DFT results

According to DFT-PBEsol, Cd6MgSeTe6 (No. 8) has a CBM effective mass of 0.06 m_0.
At the r2SCAN+rVV10 level, HfSiC2 (No. 186) shows a CBM effective mass of 0.53 m_0.
According to DFT-PBEsol, Cd6Se5Te (Cm) (+0.8% biaxial strain in the (100) plane) has a CBM effective mass of 0.06 m_0.
According to r2SCAN+D3(BJ), SiS2-type BeBr2 has a CBM effective mass of 0.54 m_0.
At the DFT-PBEsol level, MgZn3O4 (R3m) (-3% uniaxial strain along [1-100], other dimensions held) shows a CBM effective mass of 0.19 m_0.
According to DFT-PBEsol, ordered Mg0.25Cd0.125Zn0.625O (No. 160) (remark: doubtful: the gap is so narrow that the bands may be inverted) has a CBM effective mass of 0.16 m_0.
According to DFT-PBEsol, MgZn5S4Te2 (No. 156) (+3% isotropic strain within the (0001) plane) has a CBM effective mass of 0.14 m_0.
According to DFT-r2SCAN, Ga2Al2AsSb3 (R3m) has a CBM effective mass of 0.13 m_0.
At the LDA+U level, Cu3TaAs2I2 (Cmm2) (remark: doubtful) shows a CBM effective mass of 0.92 m_0.
According to WC, CdAl4O7 (No. 15) ([100] axis strained by +2.4%, remaining dimensions unchanged) has a CBM effective mass of 0.40 m_0.
According to DFT-PBEsol, ordered AlP0.25As0.75 (No. 8) (-2.25% biaxial strain parallel to (001), zero out-of-plane strain) has a CBM effective mass of 0.33 m_0.
According to DFT-PBE, β-LiGaO2 (+0.5% isotropic strain within the (010) plane) has a CBM effective mass of 0.40 m_0.
At the DFT-PBE level, ordered Si0.5Ge0.5O2 (No. 4) shows a CBM effective mass of 0.54 m_0.
According to r2SCAN+D3(BJ), β-BiI (No. 12) has a CBM effective mass of 0.20 m_0. In the lab, it shows an electron mass of 0.15 m_e (2.6e+18 carriers per cm³, in the basal plane, Shubnikov-de Haas cyclotron mass).
At the revTPSS level, Y4SiO8 (No. 12) (under 1.5 GPa) shows a CBM effective mass of 0.55 m_0.
According to DFT (LDA), ordered Sc0.25In0.25Al0.5N (No. 123) (remark: doubtful: the gap is so narrow that the bands may be inverted) has a CBM effective mass of 0.26 m_0.